Simulation summary

HSE06 gives W2MoC3 (Cm, monoclinic) a formation energy of -0.21 eV/atom. PBEsol predicts that Au4CuGa (Cmmm, orthorhombic) has a volume of 15.7 Å³/atom. Measurements on unstrained TiCr2 (P63/mmc) find a volume of 14.05 Å³/atom (diffraction). PET-OMat-S (machine-learned potential) predicts that cubic Laves phase TiCr2 (+0.5% uniaxial strain along [111]) has a volume of 13.4 Å³/atom. vdW-DF2 gives NbW4Mo (C2/m, monoclinic) (+3% uniaxial strain along [010], other dimensions held) a density of states within about 0.2 eV of the Fermi level of 0.447 states/eV per atom, an energy relative to the unstrained cell of 17.14 meV/atom and a uniaxial stress, positive in tension of 10.48 GPa. PBEsol gives Sr3Mg2As4 (C2/m, monoclinic) a formation energy of -0.98 eV/atom. PET-MAD-S 1.6 (machine-learned potential) predicts that In5N2AsSb2 (Cm) (remark: without LO-TO splitting) has a highest zone-center phonon of 506 cm-1. PBEsol gives Sc2GaC (R3m, rhombohedral) (remark: without LO-TO splitting) a highest zone-center phonon of 520 cm-1. PBEsol predicts that InGa2Te2 (R3m, rhombohedral) has a lowest optical phonon at the zone centre (negative if imaginary) of 65.88 cm⁻¹. As measured, CoSi2 (Fm-3m) has a volume of 12.87 Å³/atom (diffraction). GFN1-xTB (tight binding) gives fluorite-type CoSi2 (Fm-3m, cubic) a volume of 13.7 Å³/atom. r²SCAN gives Hg7S2Se2Te3 (C2/m, monoclinic) a lowest optical phonon at the zone centre (negative if imaginary) of -88.64 cm⁻¹. HSE06 gives InGaY4Sb6 (Cm) a density of states within about 0.4 eV of the Fermi level of 0.131 states/eV per atom. r²SCAN+D3(BJ)-ATM predicts that Zr4InC2S (P-6m2) has a volume of 16.8 Å³/atom. r²SCAN+D3(BJ) predicts that Ca2CuZn (R3m, rhombohedral) (remark: without LO-TO splitting) has a highest zone-center phonon of 208 cm-1. PBEsol predicts that Pd2FeAu (P4/mmm, tetragonal) has a bulk modulus of 189 GPa. PBEsol gives Ba5Ca3Cd2 (P1) a density of states within about 0.4 eV of the Fermi level of 1.229 states/eV per atom, a shear modulus (Hill average) of 8.13 GPa, a Young's modulus (Hill average) of 20.50 GPa, a highest zone-centre vibration of the computed cell of 128.6 cm⁻¹, an energy of mixing from Ca4Cd and Ba4Cd in the I4/m structure of 22.48 meV/atom and a Poisson's ratio (Hill average) of 0.260. optB88-vdW gives Ru6Zn4SiGe (C2/m, monoclinic) (remark: doubtful: it includes the strain energy of another functional's geometry) an energy of mixing from Ru3Zn2Si and Ru3Zn2Ge in the Cmmm structure of 2.169 meV/atom. HSE06 gives Mg3TiAg4 (P4/mmm) an elastic constant C33 of 94.75 GPa, an elastic constant C44 of 53.45 GPa, a Poisson's ratio (Hill average) of 0.305, a longitudinal speed of sound in a polycrystal of 4.346 km/s, a transverse speed of sound in a polycrystal of 2.300 km/s and an elastic Debye temperature of 291.7 K. HSE06 predicts that LiFe2IO6 (R3, rhombohedral) has a lowest optical phonon at the zone centre (negative if imaginary) of 51.30 cm⁻¹. optB88-vdW predicts that YScN2 (P3m1, trigonal) (remark: doubtful: it includes the strain energy of another functional's geometry) has a formation energy of -2.05 eV/atom. GW (G₀W₀@HSE06) gives Ba2LaTaO6 (C2/m) a theoretical band gap of 5.53 eV. mBEEF gives WV2 (Fd-3m, cubic) (on the lattice of TaV2) a theoretical band gap of 0.00 eV. HSE06 predicts that Rb2TeO3 (P321, trigonal) (+1.5% biaxial strain in the (0001) plane) has a lowest optical phonon at the zone centre (negative if imaginary) of 51.53 cm⁻¹. PBEsol gives RuPd (P4/nmm) a volume of 14.0 Å³/atom. PBEsol gives Cu2CdGeSe2S2 (P1, triclinic) a formation energy of -0.37 eV/atom. r²SCAN+D3(BJ) gives IBr3Cl4 (Pm, monoclinic) (remark: doubtful) a hole mass (harmonic mean over directions) of 2.311 m_e. MACE-MPA-0 (machine-learned potential) gives GdSiO (C2/m) (+1% uniaxial strain along [11-20]) a highest zone-centre vibration of the computed cell of 470.0 cm⁻¹, an energy relative to the unstrained cell of 0.856 meV/atom and a uniaxial stress, positive in tension of 1.541 GPa. HSE06 predicts that VSe (P63/mmc) (remark: not the ground state) has a lowest optical phonon at the zone centre (negative if imaginary) of 157.8 cm⁻¹. HSE12s predicts that LaAuGa6 (P4/mmm, tetragonal) (at 20 GPa) has a volume of 16.8 Å³/atom. r²SCAN predicts that MgCdZnTe3 (Cm, monoclinic) has a lattice constant a of 7.786 Å, a lattice constant b of 4.498 Å, a lattice constant c of 11.44 Å, a density of 4.980 g/cm³, a mean distance to the nearest neighbour of 2.736 Å and a mean distance from Te to its 4 nearest neighbours of 2.765 Å. HSE06+D3(BJ) gives HfZr3S3Se5 (P3m1, trigonal) a theoretical smallest direct gap of 1.619 eV, a hole mass (harmonic mean over directions) of 0.275 m_e, a shear modulus (Hill average) of 32.06 GPa, a Young's modulus (Hill average) of 77.49 GPa, an elastic constant C11 of 138.1 GPa and an elastic constant C12 of 26.68 GPa. PBEsol gives Zr2Pt2GaSb (I-42d) a volume of 20.3 Å³/atom. HSE06 predicts that Sr2MgZn (P4/mmm, tetragonal) (+1.12% shear strain between [100] and [001]) has a lowest optical phonon at the zone centre (negative if imaginary) of 75.38 cm⁻¹.